DFT results

compound, space group, case, functional, remark, result, measured
RbCdIrI2Br2Cl2, P1, -, BEEF-vdW, -, enthalpy of formation -0.97 eV atom⁻¹, -
β1-Cu3Al, -, +1% (111) biaxial strain, DFT-r2SCAN, without LO-TO splitting, highest-frequency Γ mode without LO–TO splitting 303 cm-1, -
fluorite-type NiSi2, -, -1.5% (110) biaxial strain, GFN1-xTB (tight binding), -, volume per atom 14.9 Å³/atom, unstrained NiSi2 (Fm-3m): volume = 13.17 Å³/atom (diffraction)
EuMnSbF, "Pmmn, orthorhombic", P = 3 GPa, PET-OMat-S (machine-learned potential), -, volume per atom 18.8 Å³/atom, "EuMnSbF (P4/nmm) at ambient pressure: volume = 21.93 Å³/atom (293 K, diffraction)"
BaAgAuF6, "C2, monoclinic", applied [001]–[010] shear of +4.5%, DFT-r2SCAN, -, wavenumber of the lowest-lying optical phonon at the Brillouin zone centre (negative if imaginary) 55.16 cm-1, -
Cs4Sn3PbSb4, P3m1, -0.8% biaxial strain in the (10-10) plane, r2SCAN+rVV10, -, calculated minimum direct energy gap 0.523 eV, -
CrTaAs2, P-3m1, -, DFT-HSE06, -, magnetic moment 0.00 Bohr magnetons per atom, -
K4Ca2Cd2BiSb3, "Fmm2, orthorhombic", -, HISS, doubtful, hole conductivity effective mass (directional harmonic mean) 0.349 m0, -